At the PBE level, a film, in (001) orientation, of BaAgO2 (film thickness ~9 Å, plane indexed on the ordered lattice) shows an electron affinity of 3.3 eV.
In experiments on bulk SnS2 (P-3m1), the smallest direct gap is 2.88 eV (optical measurement). At the LDA level, a sheet of 4H-SnS2 (space group P63mc) (5 layers) shows a calculated smallest direct gap of 1.311 eV.
According to PBE, MnP-type CoAs has a density of states within about 0.4 eV of the Fermi level of 0.579 states/eV per atom and a largest spin moment on one atom of 0.257 μB.
According to PBE+D3(BJ), WMoSe4 (space group Pmmn) has a volume of 20 Å³/atom.
At the PBEsol level, a neutral gallium-on-arsenic antisite defect in Ga3AsSb2 (space group P3m1) (24-atom simulation cell) shows a density of states within about 0.4 eV of the Fermi level of 0.225 states/eV per atom.
At the PBE level, the (11-20) facet of MgZnO2 (space group R3m) (4.9 Å thick film) shows a mean distance to the nearest neighbour of 1.904 Å, a distance between the film's outermost nuclei of 3.263 Å and a shortest distance between two atoms of 1.861 Å.
According to PET-MAD-S 1.6 (machine-learned potential), IrSbS (space group Pmn21) has a bulk modulus of 127 GPa.
At the PET-MAD-S 1.6 (machine-learned potential) level, VGe2Sb (space group R3m) (remark: without LO-TO splitting) shows a highest zone-center phonon of 256 cm-1.